Calculated properties

We ran DFT-PBEsol on monoclinic Al2 Ga2 Sr1 (C2/m) and found that its lattice constant a is 11.85 Å, its lattice constant b is 4.416 Å, its lattice constant c is 8.845 Å, its density is 4.364 g/cm³, its mean distance to the nearest neighbour is 2.744 Å and its β of the conventional cell is 112.4 °.
We ran DFT-PBE on monoclinic Ga3 In1 O6 (Cm) ((010) plane strained biaxially by +4.5%) and found that its lattice constant a is 13.38 Å, its lattice constant b is 3.107 Å, its lattice constant c is 6.280 Å, its density is 5.480 g/cm³, its mean distance to the nearest neighbour is 1.939 Å and its shortest distance from Ga to its first shell of neighbours is 1.867 Å.
We ran DFT-PBE on tetragonal Co6 Ta1 W1 (P4/mmm) (uniaxial strain ∥ [110]: -2.4%) and found that its lattice constant a is 3.573 Å, its lattice constant c is 7.303 Å, its density is 12.80 g/cm³, its mean distance to the nearest neighbour is 2.494 Å, its shortest distance from Ta to its first shell of neighbours is 2.494 Å and its longest distance from Ta to its first shell of neighbours is 2.586 Å.
We ran PBE+U on FeHf2O5 (Cmcm) and found that its lattice constant a is 3.983 Å, its lattice constant b is 10.44 Å and its lattice constant c is 10.57 Å.
We ran DFT-PBEsol on monoclinic C7 Ta5 Zr2 (C2/m) (uniaxial strain ∥ [001]: -0.8%) and found that its lattice constant a is 10.57 Å, its lattice constant b is 3.186 Å, its lattice constant c is 9.460 Å, its density is 12.27 g/cm³, its mean distance to the nearest neighbour is 2.219 Å and its shortest distance from Zr to its first shell of neighbours is 2.251 Å.
In the lab, PbBiO2Cl (Cmcm) shows a = 5.627, b = 12.425, c = 5.575 Å (diffraction, on the paper's own axes) and a density of 8.16 g/cm³ (perite). When perite PbBiO2Cl is calculated with DFT-PBEsol, the lattice constant a is 5.623 Å, the lattice constant b is 12.25 Å, the lattice constant c is 5.580 Å, the density is 8.355 g/cm³ and the mean distance to the nearest neighbour is 2.476 Å.
When orthorhombic Ca1 Cd1 O8 S2 (Amm2) is calculated with DFT-PBEsol, the lattice constant a is 6.929 Å, the lattice constant b is 6.901 Å, the lattice constant c is 6.214 Å, the density is 3.851 g/cm³, the mean distance to the nearest neighbour is 1.621 Å and the shortest distance from O to its first shell of neighbours is 1.481 Å.
When Ge2ZrTiO8 (P2) (-0.75% biaxial strain in the (001) plane) is calculated with DFT (r2SCAN), the lattice constant a is 5.328 Å, the lattice constant b is 5.347 Å, the lattice constant c is 5.555 Å, the density is 4.927 g/cm³, the mean distance to the nearest neighbour is 1.895 Å and the shortest distance from Ge to its first shell of neighbours is 1.853 Å.
We ran DFT-PBE on monoclinic Ge1 N2 O1 Si1 (Cm) and found that its lattice constant a is 5.673 Å, its lattice constant b is 9.166 Å, its lattice constant c is 5.034 Å, its density is 3.672 g/cm³, its mean distance to the nearest neighbour is 1.721 Å and its β of the conventional cell is 90.52 °.
We ran DFT (r2SCAN) on orthorhombic Ir1 Mo2 O8 V1 (Imm2) (under 10 GPa) and found that its lattice constant a is 6.662 Å, its lattice constant b is 6.618 Å, its lattice constant c is 5.575 Å, its density is 7.608 g/cm³, its mean distance to the nearest neighbour is 1.899 Å and its mean distance from the Mo site to its 6 nearest neighbours is 1.972 Å.
When monoclinic Nb1 O5 Ta1 (P2/m) is calculated with DFT-PBE, the lattice constant a is 6.852 Å, the lattice constant b is 3.885 Å, the lattice constant c is 7.720 Å, the density is 5.954 g/cm³, the mean distance to the nearest neighbour is 1.944 Å and the β of the conventional cell is 106.2 °.
We ran DFT-PBE on trigonal Ge1 Si1 (P3m1) and found that its lattice constant a is 3.959 Å, its lattice constant c is 13.00 Å, its density is 3.790 g/cm³, its mean distance to the nearest neighbour is 2.422 Å and its shortest distance from Si to another atom is 2.405 Å.
When cubic C4 Ta1 Zr3 (Pm-3m) is calculated with DFT-PBEsol, the lattice constant a is 4.606 Å, the density is 8.541 g/cm³ and the mean distance to the nearest neighbour is 2.303 Å.
We ran PBE+U on trigonal Cr1 F4 O2 V1 (P31) and found that its lattice constant a is 5.125 Å and its lattice constant c is 13.27 Å.
When orthorhombic K1 La1 O6 Ti2 (Amm2) (uniaxial strain ∥ [001]: +2%) is calculated with DFT-PBE, the lattice constant a is 7.807 Å, the lattice constant b is 5.596 Å, the lattice constant c is 5.717 Å, the density is 4.916 g/cm³, the mean distance to the nearest neighbour is 2.054 Å and the shortest distance from Ti to its first shell of neighbours is 1.877 Å.
We ran DFT (r2SCAN) on Ni3Ag2CuSn2 (Pmm2) (+2% biaxial strain in the (001) plane) and found that its lattice constant a is 4.255 Å, its lattice constant b is 4.312 Å, its lattice constant c is 6.458 Å, its density is 9.708 g/cm³, its mean distance to the nearest neighbour is 2.608 Å and its shortest distance from Ag to its first shell of neighbours is 2.695 Å.
We ran r²SCAN+D3(BJ) on trigonal Al2 Cd1 O6 Sn1 (P-3m1) ((0001) plane strained biaxially by +0.75%) and found that its lattice constant a is 3.178 Å, its density is 5.513 g/cm³, its mean distance to the nearest neighbour is 1.909 Å, its shortest distance from Al to its first shell of neighbours is 1.696 Å and its longest distance from Al to its first shell of neighbours is 1.894 Å.
When rhombohedral In1 N4 Sc2 Y1 (R3m) ((0001) plane strained biaxially by -3.6%) is calculated with DFT-PBEsol, the lattice constant a is 3.164 Å, the lattice constant c is 32.26 Å, the density is 6.229 g/cm³, the mean distance to the nearest neighbour is 2.247 Å, the shortest distance from In to its first shell of neighbours is 2.276 Å and the longest distance from In to its first shell of neighbours is 2.299 Å.
Measurements on WN (P-6m2) find a = 2.893, c = 2.826 Å (hexagonal, WC type (Bh), possibly oxygen-containing) and a density of 15940 kg/m³, or 15.94 g/cm³ (hexagonal). We ran DFT-PBE on δ-WN (P-6m2) and found that its lattice constant a is 2.867 Å, its lattice constant c is 2.905 Å, its density is 15.89 g/cm³ and its mean distance to the nearest neighbour is 2.202 Å.
Experiment gives Ge1 S1 Se1 (α) a density of 4 g/cm³. We ran PBE+D3(BJ) on trigonal Ge1 S1 Se1 (P3m1) and found that its lattice constant a is 3.506 Å, its lattice constant c is 5.857 Å, its density is 4.893 g/cm³ and its mean distance to the nearest neighbour is 2.480 Å.
We ran PBE+D3(BJ) on tetragonal tungsten triselenide (P4/ncc) ((001) plane strained biaxially by -3%) and found that its lattice constant a is 6.016 Å, its lattice constant c is 12.10 Å, its density is 6.380 g/cm³, its mean distance to the nearest neighbour is 2.338 Å, its shortest distance from W to its first shell of neighbours is 2.252 Å and its longest distance from W to its first shell of neighbours is 2.425 Å.
We ran PBE+D3(BJ) on monoclinic Hf1 S1 Se1 (C2/m) and found that its lattice constant a is 13.46 Å, its lattice constant b is 3.659 Å, its lattice constant c is 6.335 Å, its density is 6.929 g/cm³, its mean distance to the nearest neighbour is 2.583 Å and its β of the conventional cell is 117.1 °.
We ran rev-vdW-DF2 on trigonal Al1 B5 N3 P3 (P3m1) and found that its lattice constant a is 3.013 Å, its lattice constant c is 20.21 Å, its density is 2.257 g/cm³ and its mean distance to the nearest neighbour is 1.741 Å.
We ran DFT-PBE on orthorhombic Nb1 O4 Ru1 (Cmmm) and found that its lattice constant a is 6.698 Å, its lattice constant b is 6.737 Å, its lattice constant c is 3.047 Å, its density is 6.231 g/cm³, its mean distance to the nearest neighbour is 2.014 Å and its shortest distance from O to its first shell of neighbours is 2.007 Å.